Relaxed structures from a DFT study of Re on Al's site in Y3Al5O12 (Ia-3d)

They can include metastable forms and reference structures, such as a clean host or a free molecule. Learned potentials proposed many of the starting structures, and made any amorphous part.

A periodic cell (Al19O48ReY12, charge +4), relaxed in DD-RSH-CAM with forces of up to 0.16 eV/Å left:
80
Lattice="6.0052 6.0052 -6.0052 6.0052 6.0052 6.0052 6.0052 -6.0052 -6.0052" pbc="T T T"
O 11.647 0.478 -10.275
Al 10.46 -0.053 -8.927
O 13.211 2.389 -8.648
O 9.378 1.207 -8.421
Al 11.996 2.974 -7.499
O 8.38 3.381 -7.232
O 7.784 -0.352 -6.608
O 6.487 -4.267 -6.37
O 11.412 1.778 -6.359
O 12.594 4.197 -6.374
Al 9.091 4.454 -6.06
Al 8.98 -1.491 -6.023
Al 6.006 0 -6.007
Y 8.997 1.497 -6.03
Y 14.821 4.438 -6.038
O 6.579 1.793 -5.66
O 7.744 5.641 -5.525
O 10.205 -0.368 -5.425
O 13.804 6.352 -5.434
O 8.395 -2.64 -4.808
O 14.407 2.623 -4.798
O 9.598 3.371 -4.802
Al 6.06 2.921 -4.456
Y 11.988 2.99 -4.505
Y 6.037 -2.807 -4.442
O 6.374 -0.581 -4.199
O 12.36 0.573 -4.214
O 11.658 5.405 -4.23
O 8.629 1.209 -3.612
O 15.393 4.78 -3.633
O 9.372 7.205 -3.619
O 4.801 2.415 -3.373
O 7.232 3.631 -3.383
O 13.22 8.4 -3.386
Y 10.445 -0.03 -3.198
Al 3.004 -3.002 -3.004
Y 4.505 0.024 -2.992
Al 7.499 0.017 -2.976
Al 3.004 3.003 -3.004
Al 9.009 3.003 -3.004
Al 10.519 5.989 -3.033
Y 13.509 5.982 -3.016
Y 7.578 6.037 -2.809
O 4.799 -2.395 -2.624
O 10.786 2.374 -2.624
O 13.218 3.593 -2.635
O 8.647 -1.199 -2.39
O 2.625 1.226 -2.376
O 9.39 4.796 -2.396
O 6.359 0.6 -1.779
O 5.659 5.433 -1.795
O 11.643 6.587 -1.809
Al 11.959 3.086 -1.553
Y 11.981 8.813 -1.57
Y 6.03 3.015 -1.5
O 8.42 2.634 -1.207
O 3.612 3.384 -1.21
O 9.623 8.646 -1.201
O 4.214 -0.348 -0.575
O 7.814 6.374 -0.584
O 10.274 0.363 -0.482
O 11.439 4.213 -0.349
Al 6.006 0 -0.002
Y 3.198 1.567 0.029
Y 9.023 4.509 0.022
Al 6.007 6.006 -0.001
Al 9.038 7.498 0.015
Al 8.926 1.551 0.051
O 5.424 1.808 0.366
O 6.607 4.228 0.35
O 11.533 10.274 0.362
O 10.234 6.359 0.599
O 9.638 2.622 1.224
Al 6.023 3.032 1.49
O 8.64 4.798 2.412
O 4.807 3.617 2.638
Al 7.559 6.058 2.918
Al 3.004 3.003 3.001
O 6.372 5.526 4.265
Re 6.008 6.006 6.001

A periodic cell (Al19O48ReY12, charge +3, net moment 1 μB), relaxed in DD-RSH-CAM with forces of up to 0.15 eV/Å left:
80
Lattice="6.0052 6.0052 -6.0052 6.0052 6.0052 6.0052 6.0052 -6.0052 -6.0052" pbc="T T T"
O 11.641 0.503 -10.235
Al 10.469 -0.045 -8.945
O 13.215 2.397 -8.646
O 9.374 1.204 -8.42
Al 12.001 2.982 -7.501
O 8.392 3.372 -7.233
O 7.788 -0.357 -6.605
O 6.511 -4.226 -6.377
O 11.415 1.782 -6.364
O 12.601 4.201 -6.372
Al 9.074 4.462 -6.053
Al 8.988 -1.493 -6.018
Al 6.006 0 -6.007
Y 8.998 1.498 -6.028
Y 14.858 4.454 -6.036
O 6.587 1.787 -5.653
O 7.781 5.633 -5.506
O 10.208 -0.366 -5.417
O 13.799 6.359 -5.427
O 8.404 -2.637 -4.803
O 14.412 2.629 -4.801
O 9.599 3.367 -4.805
Y 6.036 -2.845 -4.458
Al 6.052 2.939 -4.465
Y 11.992 2.994 -4.505
O 6.373 -0.588 -4.202
O 12.367 0.58 -4.22
O 11.654 5.408 -4.226
O 8.635 1.206 -3.607
O 15.385 4.779 -3.621
O 9.373 7.209 -3.612
O 4.804 2.413 -3.369
O 7.233 3.621 -3.375
O 13.218 8.405 -3.38
Y 10.461 -0.029 -3.161
Al 3.004 -3.002 -3.004
Y 4.505 0.021 -2.995
Al 7.501 0.012 -2.983
Al 3.004 3.003 -3.004
Al 9.01 3.003 -3.004
Al 10.517 5.994 -3.025
Y 13.509 5.984 -3.014
Y 7.561 6.034 -2.846
O 4.801 -2.4 -2.63
O 10.786 2.385 -2.634
O 13.215 3.593 -2.639
O 8.645 -1.203 -2.397
O 2.634 1.227 -2.387
O 9.384 4.799 -2.402
O 6.363 0.597 -1.783
O 5.652 5.426 -1.789
O 11.645 6.595 -1.806
Y 11.982 8.851 -1.554
Y 6.027 3.012 -1.501
Al 11.967 3.067 -1.544
O 8.419 2.638 -1.204
O 3.607 3.378 -1.207
O 9.615 8.644 -1.206
O 4.219 -0.354 -0.582
O 7.81 6.372 -0.591
O 10.237 0.372 -0.502
O 11.431 4.219 -0.356
Re 0.002 0.001 -0.003
Al 6.006 0 -0.002
Al 8.944 1.543 0.044
Y 3.159 1.551 0.027
Y 9.02 4.508 0.019
Al 6.007 6.006 -0.001
Al 9.03 7.5 0.009
O 5.417 1.805 0.363
O 6.604 4.224 0.355
O 11.508 10.232 0.368
O 10.23 6.364 0.596
O 9.626 2.632 1.224
Al 6.018 3.024 1.492
O 8.644 4.801 2.411
O 4.803 3.609 2.636
Al 7.55 6.051 2.936
Al 3.004 3.003 3.001
O 6.378 5.501 4.226

A periodic cell (Al19O48ReY12, charge +2, net moment 2 μB), relaxed in DD-RSH-CAM with forces of up to 0.24 eV/Å left:
80
Lattice="6.0052 6.0052 -6.0052 6.0052 6.0052 6.0052 6.0052 -6.0052 -6.0052" pbc="T T T"
O 11.64 0.541 -10.214
Al 10.479 -0.036 -8.954
O 13.215 2.402 -8.651
O 9.374 1.205 -8.418
Al 12.004 2.989 -7.505
O 8.403 3.373 -7.224
O 7.793 -0.363 -6.605
O 6.593 -4.153 -6.359
O 11.42 1.785 -6.368
O 12.603 4.203 -6.372
Al 8.999 -1.493 -6.015
Al 6.006 0 -6.007
Y 8.996 1.5 -6.024
Al 9.062 4.472 -6.032
Y 14.909 4.46 -6.026
O 6.599 1.769 -5.643
O 7.81 5.634 -5.454
O 10.212 -0.36 -5.415
O 13.8 6.36 -5.424
O 8.423 -2.625 -4.792
O 14.416 2.63 -4.799
O 9.605 3.36 -4.8
Y 6.04 -2.874 -4.483
Al 6.027 2.948 -4.484
Y 11.997 2.998 -4.502
O 6.373 -0.592 -4.203
O 12.369 0.585 -4.222
O 11.65 5.412 -4.223
O 8.643 1.203 -3.598
O 15.382 4.785 -3.608
O 9.373 7.213 -3.608
O 4.801 2.403 -3.36
O 7.223 3.606 -3.379
O 13.219 8.409 -3.374
Y 10.476 -0.023 -3.124
Al 3.004 -3.002 -3.004
Y 4.504 0.016 -2.994
Al 7.504 0.006 -2.987
Al 3.004 3.003 -3.004
Al 9.01 3.003 -3.004
Al 10.514 6 -3.022
Y 13.511 5.99 -3.014
Y 7.548 6.029 -2.883
O 4.8 -2.404 -2.637
O 10.795 2.4 -2.629
O 13.217 3.604 -2.647
O 8.646 -1.207 -2.402
O 2.636 1.221 -2.4
O 9.376 4.802 -2.41
O 6.367 0.594 -1.786
O 5.651 5.421 -1.787
O 11.644 6.599 -1.805
Y 6.022 3.008 -1.504
Al 11.991 3.057 -1.524
Y 11.978 8.88 -1.531
O 8.412 2.644 -1.209
O 3.603 3.377 -1.208
O 9.596 8.632 -1.217
O 4.219 -0.356 -0.585
O 10.207 0.369 -0.553
O 7.807 6.366 -0.594
O 11.418 4.238 -0.366
Al 6.006 0 -0.001
Y 3.108 1.544 0.017
Al 8.956 1.533 0.023
Y 9.022 4.504 0.016
Al 6.007 6.005 -0.001
Al 9.019 7.501 0.006
O 5.415 1.803 0.363
O 6.599 4.221 0.359
O 11.427 10.16 0.351
O 10.224 6.37 0.596
O 9.616 2.631 1.216
Al 6.015 3.017 1.497
O 8.644 4.801 2.408
O 4.802 3.605 2.639
Al 7.539 6.042 2.947
Al 3.004 3.003 3.001
O 6.379 5.462 4.206
Re 6.008 6.008 6.001

A periodic cell (Al19O48ReY12, charge +1, net moment 3 μB), relaxed in DD-RSH-CAM:
80
Lattice="6.0052 6.0052 -6.0052 6.0052 6.0052 6.0052 6.0052 -6.0052 -6.0052" pbc="T T T"
O 11.649 0.626 -10.142
Al 10.492 -0.009 -8.956
O 13.226 2.417 -8.641
O 9.359 1.209 -8.403
Al 12.008 2.995 -7.507
O 8.417 3.377 -7.215
O 7.793 -0.37 -6.599
O 6.633 -4.135 -6.37
O 11.42 1.787 -6.377
O 12.603 4.205 -6.369
Al 9.002 -1.5 -6.01
Al 6.006 0 -6.007
Y 8.998 1.499 -6.017
Al 9.062 4.486 -6.016
Y 14.936 4.48 -6.031
O 6.604 1.774 -5.646
O 10.211 -0.362 -5.416
O 7.877 5.643 -5.381
O 13.786 6.366 -5.409
O 8.424 -2.633 -4.793
O 14.423 2.637 -4.799
O 9.616 3.353 -4.799
Y 6.03 -2.924 -4.482
Al 6.015 2.95 -4.487
Y 12.001 2.992 -4.507
O 6.369 -0.59 -4.207
O 12.372 0.598 -4.233
O 11.642 5.414 -4.22
O 8.643 1.208 -3.596
O 15.389 4.797 -3.596
O 9.378 7.22 -3.591
O 4.798 2.396 -3.354
O 7.215 3.595 -3.379
O 13.22 8.416 -3.371
Y 10.486 -0.023 -3.083
Al 3.004 -3.002 -3.004
Y 4.506 0.011 -2.994
Al 7.507 0.004 -2.997
Al 3.004 3.003 -3.004
Al 9.009 3.003 -3.004
Al 10.512 6.002 -3.012
Y 13.511 5.995 -3.015
Y 7.533 6.029 -2.925
O 13.22 3.61 -2.654
O 4.799 -2.411 -2.639
O 10.804 2.41 -2.63
O 8.64 -1.214 -2.418
O 2.63 1.209 -2.412
O 9.376 4.797 -2.412
O 6.377 0.592 -1.788
O 5.646 5.408 -1.776
O 11.649 6.596 -1.802
Y 6.017 3.014 -1.501
Al 12.003 3.056 -1.521
Y 11.988 8.929 -1.527
O 8.402 2.653 -1.21
O 3.596 3.369 -1.21
O 9.595 8.639 -1.216
O 4.233 -0.361 -0.599
O 10.142 0.363 -0.628
O 7.807 6.368 -0.593
O 11.414 4.232 -0.362
Re 0.002 0 -0.002
Al 6.007 0 -0.002
Y 3.083 1.525 0.022
Al 8.956 1.52 0.007
Y 9.02 4.507 0.008
Al 6.007 6.006 -0.002
Al 9.017 7.506 0.002
O 5.415 1.801 0.36
O 6.598 4.219 0.368
O 11.386 10.141 0.361
O 10.225 6.375 0.591
O 9.602 2.629 1.206
Al 6.01 3.01 1.498
O 8.659 4.796 2.394
O 4.793 3.589 2.632
Al 7.526 6.014 2.948
Al 3.004 3.003 3.001
O 6.37 5.379 4.133

A periodic cell (Al19O48ReY12, net moment 2 μB), relaxed in DD-RSH-CAM with forces of up to 0.12 eV/Å left:
80
Lattice="6.0052 6.0052 -6.0052 6.0052 6.0052 6.0052 6.0052 -6.0052 -6.0052" pbc="T T T"
O 11.641 0.705 -10.073
Al 10.495 0.006 -8.948
O 13.234 2.433 -8.636
O 9.346 1.211 -8.383
Al 12.01 3.003 -7.512
O 8.429 3.38 -7.211
O 7.793 -0.38 -6.597
O 6.71 -4.063 -6.379
O 11.422 1.786 -6.389
O 12.6 4.207 -6.367
Al 9.006 -1.503 -6.004
Al 6.007 0.001 -6.007
Y 8.992 1.501 -6.011
Al 9.064 4.488 -6.006
Y 14.987 4.489 -6.018
O 6.624 1.77 -5.643
O 10.212 -0.359 -5.414
O 7.891 5.63 -5.352
O 13.787 6.365 -5.404
O 8.44 -2.629 -4.783
O 14.429 2.639 -4.8
O 9.624 3.348 -4.796
Y 6.021 -2.992 -4.5
Al 5.995 2.94 -4.488
Y 12.006 2.991 -4.516
O 6.371 -0.587 -4.209
O 12.377 0.614 -4.244
O 11.635 5.42 -4.221
O 8.649 1.21 -3.59
O 15.392 4.803 -3.58
O 9.37 7.216 -3.588
O 7.205 3.583 -3.379
O 13.224 8.418 -3.367
O 4.796 2.376 -3.335
Al 3.004 -3.003 -3.004
Y 4.512 0 -2.994
Al 7.512 -0.001 -3.001
Y 10.506 -0.021 -3.049
Al 3.004 3.003 -3.005
Al 9.009 3.003 -3.004
Y 7.509 6.027 -2.96
Al 10.507 6.006 -3.008
Y 13.512 6.005 -3.016
O 13.222 3.628 -2.675
O 4.794 -2.412 -2.639
O 10.814 2.424 -2.631
O 8.648 -1.211 -2.42
O 2.627 1.202 -2.429
O 9.369 4.796 -2.418
O 6.384 0.586 -1.787
O 5.64 5.39 -1.765
O 11.649 6.592 -1.801
Y 6.012 3.013 -1.497
Al 12.024 3.066 -1.521
Y 11.996 8.999 -1.505
O 8.394 2.659 -1.212
O 3.589 3.366 -1.21
O 9.578 8.633 -1.226
O 10.128 0.377 -0.657
O 4.231 -0.359 -0.604
O 7.806 6.362 -0.595
O 11.396 4.236 -0.366
Re 0.001 0 -0.001
Al 6.007 0 -0.002
Y 3.032 1.518 0.008
Al 8.955 1.519 -0.002
Y 9.027 4.505 0.004
Al 6.006 6.005 -0.002
Al 9.012 7.507 -0.005
O 5.418 1.799 0.358
O 6.596 4.219 0.379
O 11.308 10.069 0.371
O 10.226 6.385 0.588
O 9.589 2.627 1.203
Al 6.009 3.003 1.504
O 8.672 4.795 2.376
O 4.785 3.572 2.628
Al 7.522 5.999 2.94
Al 3.004 3.003 3.001
O 6.375 5.301 4.064

A periodic cell (Al19O48ReY12, charge -1, net moment 1 μB), relaxed in DD-RSH-CAM:
80
Lattice="6.0052 6.0052 -6.0052 6.0052 6.0052 6.0052 6.0052 -6.0052 -6.0052" pbc="T T T"
O 11.604 0.674 -10.149
Al 10.495 0.005 -8.976
O 13.22 2.414 -8.659
O 9.35 1.204 -8.402
Al 12.022 3.001 -7.517
O 8.477 3.352 -7.216
O 7.794 -0.388 -6.596
O 6.676 -4.11 -6.402
O 11.423 1.795 -6.391
O 12.599 4.205 -6.365
Al 9.013 -1.508 -6.002
Al 6.021 0.007 -6.004
Al 12.001 0.011 -5.997
Y 9.016 1.482 -5.987
Al 9.066 4.484 -6.019
Y 15.024 4.515 -6.032
Al 12.006 6.005 -5.993
O 6.653 1.763 -5.639
O 10.223 -0.366 -5.458
O 7.893 5.611 -5.387
O 13.736 6.373 -5.341
O 8.423 -2.645 -4.799
O 14.438 2.647 -4.793
O 9.627 3.35 -4.795
Y 5.999 -3.024 -4.509
Al 6.02 2.905 -4.467
Y 12.005 2.992 -4.509
O 6.39 -0.574 -4.2
O 12.375 0.664 -4.232
O 11.611 5.412 -4.212
O 8.672 1.219 -3.57
O 15.381 4.796 -3.572
O 9.354 7.207 -3.601
O 7.218 3.574 -3.372
O 13.225 8.43 -3.365
O 4.817 2.361 -3.314
Y 7.489 5.993 -3.055
Al 3.006 -2.999 -3
Y 4.545 0.005 -2.987
Al 7.549 0 -2.994
Al 9.007 3 -2.996
Al 10.493 6.011 -3.001
Y 13.5 6.009 -3.003
Y 10.586 0.011 -2.8
O 13.219 3.62 -2.666
O 4.809 -2.415 -2.645
O 10.798 2.458 -2.611
O 8.654 -1.229 -2.415
O 2.649 1.208 -2.445
O 9.358 4.8 -2.415
O 6.416 0.583 -1.772
O 5.656 5.4 -1.795
O 11.643 6.586 -1.798
Y 6.005 3.035 -1.48
Al 12.02 3.063 -1.513
Y 11.991 9.046 -1.492
O 8.341 2.704 -1.184
O 3.585 3.36 -1.214
O 9.567 8.639 -1.23
O 9.957 0.467 -0.663
O 4.243 -0.359 -0.615
O 7.805 6.373 -0.574
O 11.406 4.236 -0.351
Re 11.924 -0.073 -0.147
Y 2.997 1.498 -0.008
Al 8.855 1.562 0.046
Y 9.032 4.535 -0.004
Al 9.013 7.523 -0.006
O 5.415 1.812 0.365
O 6.586 4.237 0.401
O 11.294 10.028 0.448
O 10.245 6.411 0.579
O 9.567 2.649 1.216
Al 5.995 3.018 1.523
O 8.735 4.817 2.329
O 4.77 3.553 2.646
Al 7.574 6.011 2.869
Al 3.001 3.002 2.994
Al 9.013 9.01 2.996
O 6.554 5.18 3.964

A periodic cell (Al19O48ReY12, charge -2), relaxed in DD-RSH-CAM with forces of up to 0.27 eV/Å left:
80
Lattice="6.0052 6.0052 -6.0052 6.0052 6.0052 6.0052 6.0052 -6.0052 -6.0052" pbc="T T T"
O 11.587 0.634 -10.173
Al 10.498 -0.003 -8.971
O 13.207 2.397 -8.681
O 9.357 1.206 -8.405
Al 12.021 3.005 -7.533
O 8.489 3.367 -7.228
O 7.801 -0.403 -6.607
O 6.645 -4.16 -6.44
O 11.423 1.79 -6.415
O 12.555 4.212 -6.383
Al 9.016 -1.52 -6.007
Al 6.029 0.003 -6.02
Al 12.009 0.018 -6.009
Y 9.016 1.479 -5.997
Al 9.057 4.487 -6.016
Y 15.219 4.578 -6.029
Al 12.019 5.998 -5.995
O 6.7 1.736 -5.639
O 10.223 -0.371 -5.473
O 7.856 5.577 -5.379
O 13.753 6.378 -5.324
O 8.408 -2.668 -4.822
O 14.453 2.656 -4.795
O 9.624 3.346 -4.808
Y 5.975 -3.079 -4.538
Y 12.031 3.006 -4.533
Al 6.053 2.818 -4.426
O 12.388 0.689 -4.275
O 6.387 -0.573 -4.205
O 11.613 5.412 -4.222
O 8.667 1.218 -3.576
O 9.348 7.196 -3.616
O 15.384 4.789 -3.534
O 7.229 3.552 -3.358
O 13.234 8.442 -3.357
O 4.835 2.308 -3.276
Y 7.485 5.969 -3.088
Y 4.555 -0.007 -2.981
Al 7.553 -0.009 -2.998
Al 9.016 2.993 -3.004
Al 10.495 6.011 -3.007
Y 13.496 6.02 -3.007
Y 10.588 -0.017 -2.81
O 4.806 -2.422 -2.668
O 13.221 3.613 -2.666
O 10.8 2.479 -2.645
O 8.649 -1.242 -2.454
O 2.66 1.218 -2.461
O 9.355 4.801 -2.428
O 6.429 0.575 -1.767
O 5.668 5.395 -1.796
O 11.645 6.545 -1.8
Y 6.004 3.031 -1.463
Al 12.013 3.046 -1.526
Y 11.999 9.207 -1.435
O 8.319 2.737 -1.184
O 3.589 3.345 -1.212
O 9.569 8.643 -1.249
O 9.927 0.581 -0.768
O 4.222 -0.344 -0.618
O 7.818 6.381 -0.58
O 11.405 4.217 -0.351
Y 2.932 1.474 -0.042
Al 8.829 1.586 0.035
Y 9.042 4.55 -0.015
Al 9.026 7.546 -0.016
O 5.438 1.807 0.368
O 6.585 4.245 0.411
O 10.256 6.423 0.568
O 11.256 9.921 0.572
O 9.562 2.655 1.211
Al 6.002 3.015 1.534
O 8.748 4.829 2.301
O 4.768 3.557 2.631
Al 7.597 6.047 2.811
Al 3.004 2.999 2.991
Al 9.004 3.009 2.998
Al 9.02 9.01 2.986
O 6.59 5.243 3.908
Re 5.809 5.804 5.796

A periodic cell (Al19O48ReY12, charge -1, atomic moments summing to 1 μB), relaxed in r2SCAN with forces of up to 0.10 eV/Å left:
80
Lattice="6.0052 6.0052 -6.0052 6.0052 6.0052 6.0052 6.0052 -6.0052 -6.0052" pbc="T T T"
O 11.604 0.665 -10.148
Al 10.496 0.004 -8.955
Al 15.001 2.996 -9.011
O 13.217 2.39 -8.65
O 9.359 1.217 -8.382
Al 12.019 3.009 -7.513
O 8.421 3.373 -7.22
O 7.795 -0.401 -6.614
O 6.615 -4.154 -6.407
O 11.406 1.786 -6.397
O 12.586 4.228 -6.382
Re 17.831 5.892 -6.105
Al 9.01 -1.516 -5.998
Al 6.019 -0.004 -6.005
Al 12.012 0.017 -5.997
Y 9.014 1.491 -5.997
Al 9.027 4.492 -6.006
Y 15.212 4.589 -6.012
Al 12.021 5.996 -5.992
O 6.684 1.722 -5.629
O 10.223 -0.376 -5.406
O 7.825 5.594 -5.343
O 13.778 6.382 -5.326
O 8.385 -2.653 -4.803
O 14.429 2.659 -4.781
O 9.619 3.36 -4.796
Y 5.989 -3.009 -4.507
Y 12.034 3.017 -4.525
Al 6.064 2.841 -4.429
O 6.378 -0.605 -4.2
O 12.387 0.663 -4.247
O 11.622 5.401 -4.214
O 8.641 1.22 -3.595
O 15.405 4.785 -3.558
O 9.36 7.213 -3.62
O 7.231 3.581 -3.353
O 13.227 8.418 -3.362
O 4.817 2.325 -3.301
Y 4.529 -0.004 -2.97
Al 7.531 -0.01 -2.986
Y 10.53 -0.032 -2.959
Al 3.011 3.006 -3.007
Al 9.015 3.004 -2.997
Y 7.5 5.992 -3.022
Al 10.501 6.017 -3.004
Y 13.509 6.004 -3.004
O 10.797 2.459 -2.659
O 4.788 -2.404 -2.635
O 13.228 3.628 -2.64
O 8.64 -1.246 -2.436
O 2.635 1.225 -2.413
O 9.373 4.804 -2.398
O 6.415 0.6 -1.761
O 5.649 5.393 -1.768
O 11.641 6.609 -1.79
Y 5.996 3.026 -1.464
Al 11.992 3.051 -1.522
Y 11.974 9.034 -1.481
O 8.322 2.73 -1.193
O 3.606 3.36 -1.207
O 9.605 8.638 -1.24
O 9.976 0.596 -0.847
O 4.214 -0.356 -0.611
O 7.804 6.395 -0.593
O 11.387 4.242 -0.363
Y 2.96 1.484 -0.016
Al 8.867 1.581 0.018
Y 9.023 4.547 0.002
Al 9.016 7.549 0.002
O 5.41 1.791 0.379
O 6.601 4.247 0.415
O 11.342 9.963 0.503
O 10.245 6.422 0.602
O 9.586 2.647 1.221
Al 6.001 3.008 1.52
O 8.696 4.811 2.349
O 4.764 3.575 2.623
Al 7.559 6.033 2.896
Al 9 3.01 3.009
O 6.496 5.28 4.033
